With r2SCAN+rVV10, we obtain for monoclinic TiMo$_{2}$Te$_{6}$ (C2/m) an atomic volume of 27 Å³/atom. Calculations on triclinic CsSbTeSe$_{3}$ (P$\bar{1}$) with r2SCAN+rVV10 yield an atomic volume of 35 Å³/atom. Calculations on rhombohedral WB$_{2}$ (R$\bar{3}$m) with optB86b-vdW yield an atomic volume of 10 Å³/atom. As measured, WB2 (P6/mmm) has a volume of 8.03 Å³/atom (diffraction). Calculations on orthorhombic Ni$_{2}$ZnGa (Pmm2) with DFT-r2SCAN yield an atomic volume of 14 Å³/atom. Calculations on Bi3Ti3O11 (Pn-3) with DFT-PBEsol yield an atomic volume of 12 Å³/atom. With r2SCAN+D4, we obtain for rhombohedral Nb$_{2}$Si$_{2}$P$_{5}$ (R3m) an atomic volume of 18 Å³/atom. With r2SCAN+U, we obtain for trigonal Cs$_{3}$KFeCrO$_{8}$ (P3m1) an atomic volume of 20 Å³/atom. With DFT-r2SCAN, we obtain for hexagonal Sc$_{4}$AlO$_{3}$ (P6$_{3}$/mmc) an atomic volume of 13 Å³/atom. Calculations on Cd11Ge2Te11 (Pmm2) with r2SCAN+rVV10 yield an atomic volume of 34 Å³/atom. Calculations on BaSe2 (C2221) with r2SCAN+rVV10 yield an atomic volume of 33 Å³/atom. Experimentally, BaSe2 (C2/c) has a volume of 33.10 Å³/atom (diffraction). With DFT-r2SCAN, we obtain for orthorhombic ordered Cd$_{0.4}$Zn$_{0.6}$In$_{0.4}$Ga$_{0.6}$AsS (Pmm2) an atomic volume of 23 Å³/atom. With DFT-r2SCAN, we obtain for Ru2HfSi (Fm-3m) an atomic volume of 15 Å³/atom. Calculations on triclinic Cu$_{2}$ZnGe$_{5}$P$_{8}$ (P1) with r2SCAN+rVV10 yield an atomic volume of 19 Å³/atom. With DFT-r2SCAN, we obtain for monoclinic Rb$_{2}$WO$_{2}$F$_{4}$ (Cm) an atomic volume of 17 Å³/atom. Calculations on orthorhombic Ba$_{2}$Ge (Pnma) with DFT-r2SCAN yield an atomic volume of 39 Å³/atom. Measurements on it find a volume of 38.42 Å³/atom (diffraction). Calculations on tetragonal HfTaC$_{2}$ (I4$_{1}$/amd) with DFT-r2SCAN yield an atomic volume of 12 Å³/atom. With DFT-r2SCAN, we obtain for triclinic CaSi$_{2}$B$_{2}$O$_{8}$ (P$\bar{1}$) an atomic volume of 8 Å³/atom. In the lab, CaSi2B2O8 (Pnma) shows a volume of 10.46 Å³/atom (diffraction). With DFT-PBEsol, we obtain for rhombohedral ordered Hf$_{0.5}$Ti$_{0.5}$N (R$\bar{3}$m) an atomic volume of 10 Å³/atom. With DFT-r2SCAN, we obtain for Cd4Mn8Se3S9 (P-4m2) an atomic volume of 23 Å³/atom. Calculations on BaPb (Cmcm) with DFT-r2SCAN yield an atomic volume of 42 Å³/atom. With DFT-r2SCAN, we obtain for monoclinic Ti$_{3}$Ru$_{2}$O$_{11}$ (C2/c) an atomic volume of 10 Å³/atom. With DFT-r2SCAN, we obtain for tetragonal Zr$_{5}$Cu$_{4}$ (I4/mmm) an atomic volume of 18 Å³/atom. With DFT-r2SCAN, we obtain for elpasolite Cs$_{2}$KFeF$_{6}$ an atomic volume of 18 Å³/atom. Calculations on orthorhombic La$_{5}$YO$_{6}$Te$_{3}$ (Imm2) with r2SCAN+rVV10 yield an atomic volume of 22 Å³/atom. With r2SCAN+U, we obtain for wolframite-type FeVO4 (P2/c) an atomic volume of 10 Å³/atom. Experimentally, FeVO4 (Cmcm) has a volume of 11.86 Å³/atom (diffraction). Calculations on CrO2 (I4/m) with r2SCAN+rVV10 yield an atomic volume of 11 Å³/atom. Experiment gives CrO2 (P42/mnm) a volume of 9.50 Å³/atom (diffraction). With r2SCAN+U, we obtain for rhombohedral Ta$_{2}$V$_{4}$O$_{9}$ (R$\bar{3}$c) an atomic volume of 11 Å³/atom. Calculations on monoclinic LiBO$_{2}$ (C2/m) with DFT-r2SCAN yield an atomic volume of 10 Å³/atom. Measurements on LiBO2 (P21/c) find a volume of 9.26 Å³/atom (diffraction). With DFT-PBEsol, we obtain for rhombohedral Ca$_{5}$Sm$_{2}$Rh (R$\bar{3}$m) an atomic volume of 37 Å³/atom. Calculations on monoclinic Gd$_{2}$MgSiO$_{6}$ (P2$_{1}$/c) with DFT-r2SCAN yield an atomic volume of 11 Å³/atom. With DFT-PBEsol, we obtain for half-Heusler TiNiGe (F-43m) an atomic volume of 15 Å³/atom. With DFT-r2SCAN, we obtain for tetragonal BaMgPb (P4/nmm) an atomic volume of 34 Å³/atom.